First-principles data

| crystal | symmetry | case | experiment | theory | remark | result |
|---|---|---|---|---|---|---|
| WMo3Se8 | P-6m2 | -3% (0001) biaxial strain, out-of-plane dimension fixed | - | LDA | - | computed smallest direct gap 1.568 eV |
| W3Mo2 | Fmmm | +1.5% [001] uniaxial strain, lateral dimensions fixed | - | LDA | doubtful | E_strain 5.520 meV per atom |
| Hf4Ir3Au | Pm | - | - | SevenNet-l3i5 (machine-learned potential) | - | ΔE_f -0.83 eV/atom |
| AsAl3N3Sb | Cm | - | - | HSE06 | - | V/N 19.2 Å^3/atom |
| CsGeBiCl6 | P312 | at the lattice parameters of CsGeBiBr6 | - | PET-OMAD-S (machine-learned potential) | - | G_H 1.76 GPa; VRH-averaged elastic modulus E 4.75 GPa; elastic stiffness coefficient c11 13.09 GPa; elastic stiffness coefficient c12 9.93 GPa; elastic stiffness coefficient c13 1.36 GPa; elastic stiffness coefficient c33 5.63 GPa |
| KAg2PCl6 | R3 | - | - | vdW-DF2 | doubtful | m_h* (harmonic average over directions) 2.001 m₀ |
| In2Te3 | Fmm2 | - | In2Te3 (F-43m): volume 35.18 Å³/atom (diffraction) | r2SCAN+D3(BJ) | - | V/N 32.1 Å^3/atom |
| tungsten(VI) sulfide | P-421m | - | - | r2SCAN | - | near-Fermi-level density of states (DOS, window half-width ≈ 0.4 eV) 0.492 states/eV per atom |
| Co3Cu2AgIn2 | R3m | - | - | HSE06 | - | near-Fermi-level density of states (DOS, window half-width ≈ 0.2 eV) 0.271 states/eV per atom; near-E_F spin polarization -8.90 %; largest on-site spin moment 1.986 μB |
| discandium trisulfide | R-3m | - | - | HSE06+BSE | - | binding energy of the first direct exciton 0.298 eV; lowest bright exciton energy 2.910 eV; threshold energy for strong absorption (10 per micrometer) 2.802 eV; reflectance (589 nm) 24.54 %; optical constant n at 589 nm 2.963 |
| BaLi2O2 | I41/amd | - | - | rigid-ion Morse (force field) | - | G_H 19.64 GPa; VRH-averaged elastic modulus E 51.99 GPa; elastic stiffness coefficient c11 88.66 GPa; elastic stiffness coefficient c12 7.18 GPa; elastic stiffness coefficient c13 35.00 GPa; elastic stiffness coefficient c33 133.9 GPa |
| CaMn2NbO6 | P1 | - | - | r2SCAN+rVV10 | - | net spin moment 0.10 Bohr magnetons per atom |
| Ba2ZrO2Se2 | I4/mmm | at the lattice parameters of Sr2ZrO2Se2 | - | HSE06 | - | computed band gap 2.36 eV |
| HfRhGa | Pnma | - | - | PBEsol | - | Debye characteristic temperature from elastic data 273.8 K |
| C5Cl3MnO5Sn | P21/c | -2% equibiaxial strain in (001) | unstrained C5Cl3MnO5Sn (P21/c): volume 20.69 Å³/atom (diffraction) | r2SCAN+rVV10 | - | V/N 18.3 Å^3/atom |
| La3Sb2Te | P-3m1 | - | - | PBEsol | - | ΔE_f -1.40 eV/atom |
| CaCoNiGe2 | I-4m2 | - | - | r2SCAN | - | net spin moment 0.22 Bohr magnetons per atom |
| selenious anhydride | P212121 | +3.6% [100]/[001] shear strain | - | SCAN | - | computed smallest direct gap 3.754 eV |
| La2Sc6SbAs7 | Imm2 | - | - | SevenNet-l3i5 (machine-learned potential) | - | bulk modulus B 72 GPa |
| Sn7S2Se2Te3 | C2/m | - | - | PET-OMat-S (machine-learned potential) | - | bulk modulus B 40 GPa |
| RbNdO2 | R-3m | - | - | OFR2 | - | net spin moment 0.75 Bohr magnetons per atom |
| C16H4Br4N4 | P-1 | +2.4% biaxial strain in the (100) plane | - | rVV10 | - | E_strain 1.686 meV per atom; direction-averaged in-plane stress σ_ip (positive for tension) 0.730 GPa |
| Al8As3Sb5 | R3m | R3m order with 12% unlike pairs | - | r2SCAN | - | total energy minus that of the R3m configuration in which 25% of pairs are unlike -0.963 meV per atom |
| YAu3Si2 | P6/mmm | - | - | PET-OMat-S (machine-learned potential) | - | ΔE_f -0.25 eV/atom |
| TaNbNiAl | F-43m | on the lattice of TaMoNiAl | - | r2SCAN+rVV10 | - | near-Fermi-level density of states (DOS, window half-width ≈ 0.2 eV) 1.308 states/eV per atom; average band velocity magnitude at E_F 2.338 10⁵ m/s; largest on-site spin moment 0.001 μB |
| Y2W | I4/mmm | at p = 2 GPa | - | AM05 | - | computed band gap 0.00 eV |
| FePd2Zn | I4/mmm | AFM ↑↓↑↓ | - | r2SCAN | - | net spin moment 0.00 Bohr magnetons per atom |
| Mn3FeAl4 | P4/mmm | under uniaxial strain of -1.5% in the [001] direction | - | MGGAC | - | net spin moment 1.40 Bohr magnetons per atom |
| Ba3Al2Se6 | I4/mmm | - | - | PBEsol | - | ΔE_f -1.49 eV/atom |
| HfTiNbPb | P4mm | - | - | PBEsol | - | elastic stiffness coefficient c13 90.30 GPa; elastic stiffness coefficient c33 164.8 GPa; elastic stiffness coefficient c44 68.80 GPa; VRH Poisson's ratio 0.311; longitudinal acoustic velocity (polycrystalline average) 4.135 km s⁻¹; polycrystalline shear wave velocity 2.163 km s⁻¹ |
| Fe7InN2 | Fm-3m | - | - | r2SCAN | - | net spin moment 1.70 Bohr magnetons per atom |
| SrRuFeO6 | P-31c | -4.5% biaxial strain in the (0001) plane, other dimensions held | - | PBEsol+DMFT | - | computed band gap 0.59 eV |